Simulation summary

[mTASK] Ag2GeS3 (#36): calculated band gap = 1.69 eV; vs expt.: optical gap = 2.04 eV (extrapolated as for an indirect gap, at an unstated temperature, by diffuse reflectance, on a polycrystalline sample)
[LDA] rutile tin dioxide, -0.75% equibiaxial strain in (100): hole mass (harmonic mean over directions) = 1.397 m_e, energy relative to the unstrained cell = 0.899 meV/atom, mean in-plane stress, positive in tension = -1.655 GPa